First-principles data

* HgSnBi2 (Fm-3m), at the lattice parameters of CdSnBi2: HSE theoretical band gap 0.0 eV
* HBr3 (P21/m): RPA@r2SCAN (remark: doubtful: it includes the strain energy of another functional's geometry) energy of formation -0.2 eV per atom
* 4H-ZnS, strained +1.8% in shear between [0001] and [1-100]: vdW-DF2 theoretical smallest direct gap 1.551 eV [measured: unstrained ZnS (4H, P63mc): band gap 3.85 eV]
* HgZn4S2Te3 (Cm), -2.25% biaxial strain in the (001) plane: r2SCAN+D3(BJ) theoretical band gap 1.0 eV
* Mo2GaC MAX phase (P63/mmc), +4.5% shear strain between [1-100] and [11-20]: PBEsol+DMFT theoretical band gap 0.0 eV [measured: unstrained Mo2GaC (P63/mmc): band gap 0 eV (a metal, no gap)]
* In2Si2O7 (C2/m): HSE06+BSE refractive index at 589 nm with excitons 1.893
* YSn3 (Pm-3m), on the lattice of USn3: MACE-MPA-0 (machine-learned potential) shear modulus (Hill average) 19.32 GPa, Young's modulus (Hill average) 53.65 GPa, elastic constant C11 91.77 GPa, elastic constant C12 74.53 GPa, elastic constant C44 32.87 GPa, Poisson's ratio (Hill average) 0.389
* CaCo3CuB (P6/mmm): GGA-PBEsol density of states within about 0.4 eV of the Fermi level 1.113 states/eV per atom, spin polarisation near the Fermi level -60.56 %, largest spin moment on one atom 0.872 μB
* Sc3Hf2NbIr6 (Cmmm): r²SCAN density 14.32 g/cm³, mean distance to the nearest neighbour 2.786 Å, lattice constant a 4.359 Å, lattice constant b 13.08 Å, lattice constant c 7.071 Å, mean distance from the Nb site to its 14 nearest neighbours 2.972 Å
* Mo3RuCN (Imm2): DFT-LDA (remark: doubtful: the average over energy may be far from the value at the Fermi level itself, and can even change the other way) density of states within about 0.2 eV of the Fermi level 0.678 states/eV per atom
* Zr2Ag2Tl3Sn (Fmmm): HISS volume 21 Å³ per atom
* SnSe2 (R-3m): HSE06+D3(BJ) theoretical band gap 1.0 eV [measured: SnSe2 (P-3m1): band gap 1.2 eV (300 K, optical absorption)]